First-principles data

Compound; Space group; Case; Functional; Remark; Computed E_gap [eV]; experiment
YTlS₂; R3̄m; -; HSE06@PBE; -; 2.03; -
ordered Hf₀.₅Ti₀.₅O₂; Pmma; (100) slab, thickness t = 5.8 Å; WC; -; 2.19; Hf0.5Ti0.5O2 (orthorhombic, Pbcn): optical gap = 3.42 eV (film, as deposited, indirect allowed transition, XPS Hf:Ti 0.48:0.52, optical absorption)
V2TaNbO8; Imm2; -; LAK; -; 0.49; -
BiAl₄As₂Sb; R3m; (112̄0) slab, thickness t = 10.7 Å; rev-vdW-DF2; -; 0.39; -
GeSb₂Se₂Te₂; R3m; free-standing 2D crystal, thickness of 2 layers; MS2; -; 0.00; -
ordered SnSe₁.₂₅S₀.₇₅; Cm; -; PBE+D3(BJ); -; 0.65; -
Ru₃Mo; P6₃/mmc; (0001) slab, thickness t = 8.6 Å; LDA; -; 0.00; -
Ga₂AlN₃; Imm2; (100) slab, thickness t = 9.5 Å; HSE06@PBE; -; 3.24; Ga2AlN3 (alloy, P63mc): band gap = 4.09 eV (film, photoluminescence peak)
Li3Au; Fm-3m; (110) surface, 11.0 Å film; PBEsol; -; 0.00; -
ordered W₀.₅Mo₀.₅; Pmmm; (001) slab, thickness t = 4.4 Å; PW91; -; 0.00; -
BaTeS₂; P4̄2₁m; -; PBEsol0; -; 2.81; -
TlF (thallium fluoride); -; free-standing 2D crystal; HSE03; -; 4.42; -
TiSn2S3Se3; -; sheet; HSE06; doubtful: the step to a band edge, which was taken from another method's bands, may not hold here; 0.66; -
CaSrSi; Pnma; -; HSE06; -; 0.87; -
SnSi₂O₆; C2; -; HSE03; -; 4.92; -
HfTeS2; P21/m; -; RPBE; -; 0.00; -
GeSSe; P3m1; free-standing 2D crystal, thickness of 3 layers; PBEsol0; doubtful: the step to a band edge, which was taken from another method's bands, may not hold here; 0.90; -
Hf2TiSiO8; I-4m2; -; r²SCANh; -; 5.30; -
InSb (indium antimonide); -; (110) thin film, around 12 angstroms thick, outermost antimony swapped out for bismuth; HSE06@PBE; -; 0.96; -
rutile MgF2; P42/mnm; (100) surface, 4.7 Å film; HSE06@PBE; -; 8.57; bulk MgF2 (P42/mnm): band gap = 12.2 eV
PbSn2SSe2; P-3m1; (10-10) surface, 14.5 Å film; PBE; -; 0.44; -
PtNi; P6̄m2; (112̄0) slab, thickness t = 6.7 Å; vdW-DF-cx; -; 0.00; bulk Pt0.5Ni0.5 (alloy, disordered fcc, Fm-3m): band gap = 0 eV (a metal, no gap)
rock-salt AgBr; Fm-3m; -; HSE06; -; 2.04; band gap = 2.71 eV (single crystal, indirect, cryogenic temperature)
rock-salt MgS; Fm-3m; -; PBE; -; 2.76; -